First-principles data

compound, space group, case, theory, remark, result, experimental value
WPtCuZn, F-43m, -, optB88-vdW, -, DOS within ~0.2 eV of EF 0.841 states/eV per atom; average electron speed at the Fermi level 3.128 10⁵ m/s, -
BaSr2CaS4, Cmmm, -, HSE06 hybrid DFT, -, theoretical band-gap energy 3.24 eV, -
CuSc3P2Te2, P-4m2, -, DFT (PBEsol), -, theoretical band-gap energy 0.20 eV, -
W2B3, Imm2, -, HSE06 hybrid DFT, -, Debye temperature from elastic constants 664.5 K, -
Pt2Ni2GeSi, P4mm, -, r²SCAN-L, -, V/N 13.4 Å3/atom, -
Na2ZnSiSe2S2, C2, -, MACE-MPA-0 (machine-learned potential), -, lowest Γ-point phonon frequency excluding acoustic modes (imaginary reported as negative) 63.95 cm-1, -
Ca4Si2Se7S, Pm, -, r²SCAN+D3(BJ), -, electron effective mass m* 0.55 m₀, -
AuCoO2, P6_3/mmc, -, r2SCAN meta-GGA, -, lowest Γ-point phonon frequency excluding acoustic modes (imaginary reported as negative) 58.12 cm-1, -
Ca3HgF8, Pm-3m, -, DFT-LDA, -, electron effective mass m* 0.59 m₀, -
Zr8CuRuRh2, I4/mmm, -, r2SCAN meta-GGA, -, ΔHf -0.44 eV/atom, -
La2CdCu, P4/mmm, on the lattice of La2AgCu, DFT (PBEsol), -, lowest Γ-point phonon frequency excluding acoustic modes (imaginary reported as negative) 79.74 cm-1, -
CdZn3SeTe3, Amm2, -, DFT (PBEsol), -, ΔHf -0.41 eV/atom, -
KScIn2Br6, R3, -, r2SCAN meta-GGA, doubtful: two programs disagree under PBEsol, unit cell dimension c 19.26 Å, -
AlBP2, R3m, -1% uniaxial strain along [0001], DFT (PBEsol), -, lowest Γ-point phonon frequency excluding acoustic modes (imaginary reported as negative) 126.2 cm-1; average κL at 300 K 60.42 W/(m·K); lattice thermal conductivity κ⊥ (normal to c) at 300 K 61.66 W/(m·K); c-axis lattice thermal conductivity at 300 K 57.96 W/(m·K); directionally averaged lattice thermal conductivity at 300 K without isotope scattering 61.24 W/(m·K), -
Co2ZrGe2, I4/mmm, -, HSE03, -, theoretical band-gap energy 0.00 eV, -
Ca2NiPtGa, Imm2, -, HSE06 hybrid DFT, -, ΔHf -0.69 eV/atom, -
ScPdGa, P-6m2, -, DFT (PBEsol), -, lowest Γ-point phonon frequency excluding acoustic modes (imaginary reported as negative) 100.7 cm-1; phonon-limited in-plane resistivity ρab at 300 K 57.77 μΩ cm; e-ph resistivity at 300 K (I ∥ c) 39.86 μΩ cm; electron-phonon coupling constant λ 0.782; electron mean free path λ (300 K) 2.761 nm, -
BaIrPdO6, P312, -0.8% biaxial strain in the (0001) plane, HSE06 hybrid DFT, -, largest single-site spin moment (m_max) 1.324 μB; energy relative to the unstrained structure 1.325 meV per atom; mean in-plane stress σ∥ (positive = tensile) -1.784 GPa, -
Ga3AlSb3N, Pmm2, -, DFT-LDA, -, DOS within ~0.2 eV of EF 0.119 states/eV per atom, -
LuY4, I4/m, -, r²SCAN+SOC, -, V/N 32.3 Å3/atom, -
Rh2O3(II)-type In2O3, -, -3% biaxial strain in the (010) plane, HSE06 hybrid DFT, -, V/N 11.8 Å3/atom, unstrained In2O3 (R-3c): volume = 12.61 Å³/atom (diffraction)
Sc2Se2S, Immm, -, DD-RSH-CAM, -, theoretical band-gap energy 1.47 eV, -
In2Te5, I4/m, -3% biaxial strain in the (001) plane, r2SCAN meta-GGA, -, energy relative to the unstrained structure 7.957 meV per atom; mean in-plane stress σ∥ (positive = tensile) -1.332 GPa, -
ZnSbO2I, P21/m, -, HSE06 hybrid DFT, doubtful: it relaxed to a cell whose proportions differ from the given one's by over 8%; without LO-TO splitting, top zone-centre optical mode 642 cm-1, -